Na₂SnMoO₆ (No. 148) was studied in LAK, where its harmonic average of the effective mass of holes over crystal directions equals 3.091 m_0. A sheet of Al2SeS (on the lattice of Ga2SeS) was studied in r²SCAN, where its ionization energy equals 6.17 eV. Within HSE06@PBE, SnSiC₂ (No. 115) (+1% isotropic strain within the (100) plane) is found to have a calculated minimum direct band gap of 2.754 eV. rock-salt BaSe (Fm-3m) (+2.4% biaxial strain in the (001) plane, other dimensions held) was studied in rev-vdW-DF2, where its minimum optical phonon frequency ω_min at the Γ point (imaginary modes negative) equals 89.72 cm^-1. Within MACE-MPA-0+D3(BJ) (machine-learned potential), ScYO3 (R3c) (remark: without LO-TO splitting) is found to have a highest phonon wavenumber at q = 0 (without LO–TO splitting) of 626 cm^-1. Within PBE, lanthanum(III) fluoride (LaF₃) (No. 62) (uniaxial strain ε = -0.5% along [100]) is found to have a longest La bond length in the first coordination shell of 2.572 angstrom and a mean ε_trans of 0.221 %. Mo2CoS4 (C2/m) (+1.5% biaxial strain in the (001) plane) was studied in revPBE, where its DOS near EF (about ±0.2 eV) equals 0.529 states/eV per atom. Within MACE-MPA-0 (machine-learned potential), CuMg₄As₃ (No. 187) is found to have an atomic volume of 21.6 Å^3/atom. Within GFN1-xTB (tight binding), GaAlP₂ (No. 115) is found to have an atomic volume of 21.9 Å^3/atom. beta-cristobalite silicon(IV) oxide (No. 122) (+0.5% isotropic strain within the (001) plane) was studied in PW91, where its strain-induced change in total energy equals 0.013 meV per atom and its half-trace of the in-plane stress tensor (compression negative) equals 0.234 GPa. layered perovskite SRO214 was studied in PBEsol, where its length of lattice vector a equals 3.831 angstrom, its lattice constant c equals 12.69 angstrom, its ρ_calc equals 6.068 g/cm3, its mean nearest-neighbor separation equals 2.099 angstrom, its distance from strontium to the closest atom in its first coordination shell equals 2.408 angstrom and its longest Sr bond length in the first coordination shell equals 2.716 angstrom. In the lab, it shows a = 3.873, c = 12.732 Å (diffraction) and a density of 5.911 g/cm³ (K2NiF4 type). Within GFN1-xTB (tight binding), SiGe (No. 40) (uniaxial strain ε = -0.8% along [100]) is found to have a minimum optical phonon frequency ω_min at the Γ point (imaginary modes negative) of 58.72 cm^-1. Li₆MgO₄ (No. 186) was studied in PBEsol (remark: doubtful: it includes the strain energy of another functional's geometry), where its formation energy per atom equals -1.91 eV atom⁻¹. Within PBEsol, ReFe₃Ge₈ (No. 21) is found to have a DOS near EF (about ±0.4 eV) of 0.521 states/eV per atom, a spin polarization around the Fermi energy of -22.51 % and a highest spin magnetic moment among all atomic sites of 1.545 μ_B. In₂PAs (No. 8) was studied in PBEsol, where its calculated electronic band gap equals 0.00 eV. Within HSE06@PBE, stannic sulfide (SnS₂) (No. 122) (-4.5% equibiaxial strain in (100), other strain components zero) is found to have a calculated electronic band gap of 2.43 eV. In experiments on unstrained SnS2 (P-3m1), the band gap is 2.2 eV (298 K, direct). Within PET-OMAD-S (machine-learned potential), Zn5Ga3 (R-3m) is found to have a formation energy per atom of 0.04 eV atom⁻¹. Within PBEsol, a two-dimensional crystal of HfSn₂STe₄Se is found to have a formation energy per atom of -0.40 eV atom⁻¹. Pd₃Bi₂Te₂ (No. 166) was studied in LAK (remark: doubtful: it includes the strain energy of another functional's geometry), where its formation energy per atom equals -0.07 eV atom⁻¹. Within LDA, MnVAs₂Br₂ (No. 6) (P = 1.5 GPa) is found to have a DOS near EF (about ±0.2 eV) of 0.827 states/eV per atom, a spin polarization around the Fermi energy of -23.52 % and a highest spin magnetic moment among all atomic sites of 2.283 μ_B. PbAl₂ZrO₆ (No. 121) was studied in PBEsol, where its electron effective mass m* equals 0.93 m_0. Ba₄InNbO₈ (No. 12) was studied in GLLB-SC, where its harmonic average of the effective mass of holes over crystal directions equals 1.901 m_0. Na3BiO4 (Cmmm) (-2.4% biaxial strain in the (001) plane) was studied in PBEsol (remark: doubtful), where its calculated electronic band gap equals 0.80 eV. When unstrained Na3BiO4 (monoclinic, P2/c) is measured, the band gap is 2.61 eV (powder). Within optB88-vdW, SnGe₄Pb (No. 5) is found to have an atomic volume of 26.3 Å^3/atom.